Calculated properties

monoclinic Ag₆Cu [C2/m] / EAM (force field) (remark: without LO-TO splitting) / highest phonon wavenumber at q = 0 (without LO–TO splitting): 174 1/cm
tetragonal Mg₂ScPd₃ [P4/mmm] / r2SCAN (remark: doubtful: the k-mesh, or the interpolation on it, may be too coarse) / elastic stiffness constant C11: 120.0 GPa / elastic stiffness constant C12: 96.55 GPa / elastic stiffness constant C13: 110.7 GPa / elastic stiffness constant C33: 92.11 GPa
monoclinic Y₅Ge₂O₁₂ [C2/m] / MACE-MPA-0 (machine-learned potential) / enthalpy of formation: -3.07 eV atom⁻¹
orthorhombic TiGa₂ [Cmmm], -1.2% [010] uniaxial strain / AM05 / average DOS within approximately ±0.2 eV of the Fermi level: 0.385 states/eV per atom
tetragonal In₂GaTe₂S [P4mm], at a pressure of 1 GPa / r2SCAN+D3(BJ) / unit-cell edge length a: 3.663 Å / unit-cell parameter c: 12.33 Å / density ρ: 5.886 g/cc / nearest-neighbor distance averaged over all atoms: 2.824 Å / shortest Te–X distance (X in the first shell): 2.814 Å / maximum distance from Te to its first-shell neighbors: 3.051 Å
double perovskite Ca₂CoWO₆, FM state / r2SCAN / volume per atom: 11.6 Å^3/atom [measured: Ca2CoWO6 (P21/c): volume = 11.67 Å³/atom (diffraction)]
rhombohedral MnFeCoNi [R3m], +3% isotropic strain within the (0001) plane / PBEsol / strain component in the direction normal to (0001): -1.346 %
C16H11N3 [P-1], at 4 GPa / r2SCAN+D3(BJ) (remark: doubtful: the cell isn't fully relaxed) / electron band mass: 3.51 mₑ